Computed values

Calculations on RhW [No. 51] with DFT (r2SCAN) yield a volume of 14.7 Å³/atom. With PET-OMat-S+D3(BJ) (machine-learned potential), we obtain for scheelite-type CaMoO4 [I41/a] a volume of 13.0 Å³/atom. Experimentally, it has a volume of 12.99 Å³/atom (298 K, diffraction). Calculations on SnPbTe2 [P-3m1] (1 + 1 superlattice) with DFT (r2SCAN) yield a volume of 34.2 Å³/atom. Calculations on AuCuSn [No. 139] with DFT (r2SCAN) yield a volume of 18.1 Å³/atom. Calculations on Cd$_{4}$HgMgSe$_{4}$Te$_{2}$ [No. 25] (superlattice, 1/1 stacking) with DFT (r2SCAN) yield a volume of 30.6 Å³/atom. Calculations on GeS$_{2}$Se$_{2}$Si [No. 1] (superlattice, 1/1 stacking) with HSE06+D3 yield a volume of 27.0 Å³/atom. With hybrid DFT (HSE06), we obtain for Hf4Ga2BC [R3m] (1 + 1 superlattice) a volume of 17.0 Å³/atom. With DFT-PBEsol, we obtain for L12 TiPd3 [Pm-3m] a volume of 14.4 Å³/atom. Experimentally, it has a volume of 13.94 Å³/atom (diffraction). With DFT-PBEsol, we obtain for TaPdPtNi [P4/nmm] (1 + 1 superlattice) a volume of 14.1 Å³/atom. Calculations on CaFeNi$_{3}$Ru [No. 191] (superlattice, 1/1 stacking) with DFT (r2SCAN) yield a volume of 14.7 Å³/atom. With DFT (r2SCAN), we obtain for COTi$_{2}$ [No. 123] a volume of 9.9 Å³/atom. With hybrid DFT (HSE06), we obtain for Ir2PtNi [I-4m2] a volume of 13.4 Å³/atom. Calculations on AgRhZr$_{4}$ [No. 65] with DFT-PBEsol yield a volume of 19.5 Å³/atom. Calculations on B$_{4}$Ir$_{3}$Pu$_{2}$Rh$_{3}$ [No. 191] (superlattice, 2/2 stacking) with PET-OMat-S (machine-learned potential) yield a volume of 13.4 Å³/atom. Calculations on NiPd$_{2}$PtSi$_{2}$ [No. 25] (superlattice, 3/3 stacking) with hybrid DFT (HSE06) yield a volume of 13.7 Å³/atom. With PET-OMat-S (machine-learned potential), we obtain for FeCo3Al2 [P4/mmm] a volume of 11.6 Å³/atom. Calculations on Ti2Ir2SiGe [Pmn21] with r2SCAN+rVV10 yield a volume of 14.7 Å³/atom. Calculations on BaHI [P4/nmm] with DFT (LDA) yield a volume of 26.8 Å³/atom. When it is measured, the volume is 28.73 Å³/atom (diffraction). With hybrid DFT (HSE06), we obtain for Ge$_{4}$NiPt [No. 18] (superlattice, 2/2 stacking) a volume of 16.5 Å³/atom. Calculations on RbCuC2 [P42/mmc] with PET-OMat-S (machine-learned potential) yield a volume of 25.7 Å³/atom. In experiments on it, the volume is 25.13 Å³/atom (diffraction). Calculations on CGeSi [No. 119] with vdW-DF2 yield a volume of 15.2 Å³/atom. Calculations on Hf3Zr3FeSe2 [P-62m] (1 + 1 superlattice) with r2SCAN+rVV10 yield a volume of 18.8 Å³/atom. With DFT (r2SCAN), we obtain for Cr$_{4}$NbTa [No. 216] a volume of 13.6 Å³/atom. Calculations on Hf3Zr3MnInBi [P3] (2 + 2 superlattice) with DFT (r2SCAN) yield a volume of 21.5 Å³/atom.